Calculated properties

Within rev-vdW-DF2, WRuCoNi (space group Pmmm) is found to have a total magnetic moment per atom of 0.17 μB per atom. Within MS-B86bl, HgTi (space group Pmma) is found to have a total magnetic moment per atom of 0.67 μB per atom. Pd3NiRu4Si4 (space group I-42m) was studied in LDA, where its total magnetic moment per atom equals 0.00 μB per atom. In the lab, Ni3Fe (Pm-3m) shows a saturation moment per atom of 1.183 μB (magnetic induction). L12 Ni3Fe (space group Pm-3m) was studied in HSE06, where its total magnetic moment per atom equals 1.52 μB per atom. OsMn2Si (space group Pmmm) ((100) in-plane biaxial strain of -1.2%) was studied in r2SCAN (remark: doubtful), where its total magnetic moment per atom equals 0.50 μB per atom. TiO3 (space group P6322) (lattice fixed to that of IrO3) was studied in LDA (remark: doubtful: the run may have ended in a false, metastable or unconverged electronic or spin state), where its total magnetic moment per atom equals 0.00 μB per atom. When unstrained Mn2CoGe (F-43m) is measured, the saturation moment per atom is 0.7475 μB (polycrystal, 5 K, SQUID). Within r2SCAN, Mn2CoGe (space group F-43m) (-3% biaxial strain in the (001) plane) (remark: doubtful: the run may have ended in a false, metastable or unconverged electronic or spin state) is found to have a total magnetic moment per atom of 2.21 μB per atom. Within PBEsol, NiFeO3 (space group R-3) is found to have a total magnetic moment per atom of 0.00 μB per atom. NiSr2O2F2 (space group I4/mmm) was studied in WC, where its total magnetic moment per atom equals 0.11 μB per atom. Within HSE06, NiCoZrSi2 (space group I-4m2) (uniaxial strain ∥ [001]: +2%, transverse dimensions constant) is found to have a total magnetic moment per atom of 0.33 μB per atom. Within SCAN, CoV6Se2 (space group P-62m) (lattice fixed to that of Ti6CoSe2) (remark: doubtful) is found to have a total magnetic moment per atom of 0.14 μB per atom. Within HSEsol, HfVI6 (space group C2/m) (+1.5% biaxial strain in the (0001) plane) is found to have a total magnetic moment per atom of 0.00 μB per atom. FeF4 (space group Cmmm) (+1.5% uniaxial strain along [100], other dimensions held) was studied in LC-ωPBE (remark: not the ground state), where its total magnetic moment per atom equals 0.00 μB per atom. Within r2SCAN, L12 Co3Ti ((110) in-plane biaxial strain of +2.4%) (remark: doubtful) is found to have a total magnetic moment per atom of 0.70 μB per atom. Within LDA, AgGdO (space group P4/nmm) is found to have a total magnetic moment per atom of 2.32 μB per atom. Within WC, chromium monocarbide (CrC) (space group Fm-3m) (+1.6% (110) biaxial strain, out-of-plane dimension fixed) is found to have a total magnetic moment per atom of 0.75 μB per atom.